When tetragonal MgLu2O4 (I4/mmm) (at p = 1.5 GPa) is calculated with DFT (PBE), the volume is 12 Å³/atom. When orthorhombic AgCd2AlS4 (Pmn2_1) ((001)-plane biaxial strain: +3%, cell clamped out of plane) is calculated with DFT (PBEsol), the energy relative to the unstrained cell is 16.52 meV/atom and the mean in-plane stress, positive in tension is 3.843 GPa. When B1 NaH is calculated with DFT (PBE), the theoretical band gap is 3.7 eV. We ran MACE-MPA-0 (machine-learned potential) on orthorhombic Ba2TiSnO6 (Pmm2) and found that its volume is 14 Å³/atom. We ran rigid-ion Morse (force field) on rhombohedral MnO (R-3m) (-2% isotropic strain within the (0001) plane) (remark: doubtful) and found that its energy relative to the unstrained cell is 7.271 meV/atom and its mean in-plane stress, positive in tension is -5.489 GPa. When columbite-type SnO2 is calculated with DFT (PBEsol) (remark: doubtful), the static dielectric constant is 13. As measured, SnO2 (P42/mnm) has a static permittivity of 9 (ceramic). We ran DFT-LDA on rhombohedral MgGeN2 (R3m) ((0001)-plane biaxial strain: +2%, cell clamped out of plane) and found that its energy relative to the unstrained cell is 10.34 meV/atom and its mean in-plane stress, positive in tension is 6.746 GPa. When a two-dimensional structure of In3GaSe3S (under an in-plane biaxial strain of -1.5%) is calculated with PET-OMAD-S (machine-learned potential), the lowest optical phonon at the zone centre (negative if imaginary) is 36.55 cm⁻¹. When Mg2ZnCl6 (C2/m) (-1% biaxial strain in the (001) plane) is calculated with MACE-MPA-0+D3(BJ) (machine-learned potential), the energy relative to the unstrained cell is 1.332 meV/atom and the mean in-plane stress, positive in tension is -0.999 GPa. When double perovskite Sr2MgMoO6 (I4/m) (uniaxial [100] strain of +1.2%) is calculated with PET-OMat-S (machine-learned potential), the energy relative to the unstrained cell is 1.015 meV/atom and the uniaxial stress, positive in tension is 2.141 GPa. We ran DFT (r2SCAN) on monoclinic PbZn2SeTe2 (Cm) and found that its electron effective mass is 0.44 m_e. We ran PBE0@PBE on orthorhombic BaSnZr2O6 (Pmm2) (+1% isotropic strain within the (001) plane) and found that its theoretical band gap is 4.8 eV. When monoclinic GeSiO4 (C2) (+2.4% strain along the [100] axis, no transverse cell relaxation) is calculated with SevenNet-l3i5 (machine-learned potential), the energy relative to the unstrained cell is 1.939 meV/atom and the uniaxial stress, positive in tension is 1.637 GPa. We ran SCAN on monoclinic GeSi11 (C2) (remark: doubtful: it includes the strain energy of another functional's geometry) and found that its formation energy is 0.0 eV/atom. We ran PET-OMAD-S (machine-learned potential) on trigonal CdHgS2 (P3m1) (-2.4% isotropic strain within the (10-10) plane) and found that its lowest optical phonon at the zone centre (negative if imaginary) is 26.62 cm⁻¹. When monoclinic WMo3 (P2/m) (uniaxial [100] strain of +3%) is calculated with DFT (PBEsol), the density of states within about 0.2 eV of the Fermi level is 0.581 states/eV per atom, the mean Fermi velocity is 6.969 10⁵ m/s, the energy relative to the unstrained cell is 11.87 meV/atom and the uniaxial stress, positive in tension is 8.719 GPa. When ZnO (P63/mmc) is calculated with HSE06@PBE, the theoretical smallest direct gap is 2.380 eV. Experiment gives ZnO (P63mc) a band gap of 3.4 eV. We ran PET-OMat-S (machine-learned potential) on orthorhombic Ba2ZrTiO6 (Amm2) (+1.5% isotropic strain within the (001) plane) and found that its volume is 15 Å³/atom. We ran hybrid DFT (HSE06) on hexagonal WMoTe4 (P-6m2) and found that its theoretical smallest direct gap is 1.391 eV. When orthorhombic InAuO (Cmme) (at p = 6 GPa) is calculated with PBE+D3(BJ), the density of states within about 0.2 eV of the Fermi level is 0.100 states/eV per atom. We ran SevenNet-l3i5+D3(BJ) (machine-learned potential) on LiAgN2O4 (Cm) and found that its lowest optical phonon at the zone centre (negative if imaginary) is 22.59 cm⁻¹. We ran MACE-MPA-0 (machine-learned potential) on trigonal Cu6S5Se (P3m1) and found that its formation energy is -0.2 eV/atom. We ran MACE-MPA-0 (machine-learned potential) on cubic BaSrRuHfO6 (F-43m) and found that its volume is 14 Å³/atom. We ran SevenNet-l3i5 (machine-learned potential) on Pb4SnSe5 (I4/mmm) (+2.4% biaxial strain in the (001) plane) and found that its energy relative to the unstrained cell is 11.24 meV/atom and its mean in-plane stress, positive in tension is 2.381 GPa. We ran MEAM (force field) on rhombohedral Pd2Co3 (R-3m) and found that its shear modulus (Hill average) is 94.40 GPa, its Young's modulus (Hill average) is 251.6 GPa, its elastic constant C11 is 339.2 GPa, its elastic constant C12 is 169.0 GPa, its elastic constant C13 is 202.3 GPa and its elastic constant C33 is 471.6 GPa. When Sc2In2AlN5 (C2/m) (-0.75% uniaxial strain along [010]) is calculated with DFT (r2SCAN), the lattice constant a is 10.60 Å, the lattice constant b is 3.160 Å, the lattice constant c is 7.782 Å, the density is 6.113 g/cm³, the mean distance to the nearest neighbour is 2.181 Å and the shortest distance from In to its first shell of neighbours is 2.235 Å. When rhombohedral Mn2CoAgSb2 (R3m) (uniaxial [11-20] strain of -2%) is calculated with vdW-DF-C09, the magnetic moment is 1.3 μB/atom. When monoclinic As2SiMoO8 (Pm) is calculated with rev-vdW-DF2, the electron effective mass is 1.69 m_e. When tetragonal NbNiAl2 (I-4m2) (uniaxial [100] strain of +2%) is calculated with revTPSS, the density of states within about 0.2 eV of the Fermi level is 0.843 states/eV per atom, the mean Fermi velocity is 2.907 10⁵ m/s, the energy relative to the unstrained cell is 0.983 meV/atom and the uniaxial stress, positive in tension is 1.195 GPa. When monoclinic PbTeO3 (P2_1/m) (uniaxial [010] strain of -1%) is calculated with DFT (PBEsol), the theoretical smallest direct gap is 2.178 eV. When TiO2 (I-42d) (on the lattice of SnO2) is calculated with rVV10 (remark: doubtful: it relaxed to a cell whose proportions differ from the given one's by over 8%), the theoretical band gap is 3.4 eV. Experimentally, unstrained TiO2 (phase not stated) has a band gap of 3.03 eV (0 K, direct). When monoclinic VNbO5 (Pm) (-0.8% isotropic strain within the (001) plane) is calculated with DFT (PBEsol), the lattice constant a is 3.745 Å, the lattice constant b is 3.584 Å, the lattice constant c is 6.425 Å, the density is 4.393 g/cm³, the mean distance to the nearest neighbour is 1.803 Å and the shortest distance from Nb to its first shell of neighbours is 1.874 Å.